DFT (PBEsol) predicts that NiRuHfSi2 in Cccm, orthorhombic has a volume of 14 Å³/atom.
DFT (PBEsol) gives SnIn4Sc5 in P4/mmm, tetragonal a volume of 22 Å³/atom.
PET-OMat-S (machine-learned potential) gives Ru3Mo2C2N3 in R3m (at 16 GPa) a volume of 10 Å³/atom.
BEEF-vdW predicts that Ag2Li7 in P-31m, trigonal has a volume of 18 Å³/atom.
DFT (PBEsol) gives NbPt3 in P21/m (-3.6% biaxial strain in the (010) plane) a volume of 15 Å³/atom. Measurements on unstrained NbPt3 (P21/m) find a volume of 15.35 Å³/atom (diffraction).
PET-OMat-S+D3(BJ) (machine-learned potential) gives NbSeSH in R3m a volume of 16 Å³/atom.
r2SCAN meta-GGA gives BiHfSc in I4/mmm, tetragonal a volume of 24 Å³/atom.
PET-OMat-S+D3(BJ) (machine-learned potential) predicts that InLaCa2S4 in P2/m, monoclinic has a volume of 25 Å³/atom.
r2SCAN meta-GGA predicts that ordered TiIn0.5Al0.5 in P4/mmm, tetragonal ((100)-plane biaxial strain: +0.8%) has a volume of 18 Å³/atom.
HSE06 hybrid DFT predicts that SnCu3 in I4/mmm, tetragonal has a volume of 14 Å³/atom. Measurements on SnCu3 (Cmcm) find a volume of 14.28 Å³/atom (293 K, diffraction).
SevenNet-0 (machine-learned potential) predicts that Ga6N4PAs in P3m1, trigonal (remark: doubtful: it relaxed to a cell whose proportions differ from the given one's by over 8%) has a volume of 15 Å³/atom.
AM05 predicts that Al3B3Sb4As2 in P3m1 (-2.4% biaxial strain in the (0001) plane) has a volume of 21 Å³/atom.
r2SCAN meta-GGA predicts that HfFeMnGe2 in I-4m2, tetragonal (remark: doubtful) has a volume of 15 Å³/atom.
r2SCAN meta-GGA predicts that In4Cu4La3 in I-43m, cubic has a volume of 23 Å³/atom.
r2SCAN meta-GGA predicts that CdCu2SiS3Te in Cm, monoclinic has a volume of 21 Å³/atom.
DFT (PBEsol) gives NiRu3Hf8 in P4/mmm, tetragonal a volume of 18 Å³/atom.
PET-OMAD-S (machine-learned potential) gives Zr2GeC MAX phase in P63/mmc a volume of 16 Å³/atom.
r2SCAN meta-GGA gives Y3As2Bi in P-3m1 (P3m1 order with 33% unlike pairs) a volume of 27 Å³/atom.
OFR2 gives PbHgSe in P3m1, trigonal a volume of 29 Å³/atom.
HSE06 hybrid DFT gives Au3La4Ge in Pmm2, orthorhombic a volume of 28 Å³/atom.
rVV10 gives C10H24Cu2N4O8 in P-1, triclinic (external pressure of 4 GPa) (remark: not the ground state; doubtful) a volume of 7 Å³/atom. In experiments on C10H24Cu2N4O8 (P-1) at ambient pressure, the volume is 8.57 Å³/atom (123 K, diffraction).
DFT (PBEsol) predicts that AuGe4CdSb4 in P2, monoclinic (external pressure of 3 GPa) has a volume of 22 Å³/atom.
DFT (PBEsol) predicts that Pb3Mg3S2Se4 in Cm has a volume of 30 Å³/atom.
DFT (PBEsol) predicts that AuPd2V in R-3m, rhombohedral has a volume of 15 Å³/atom.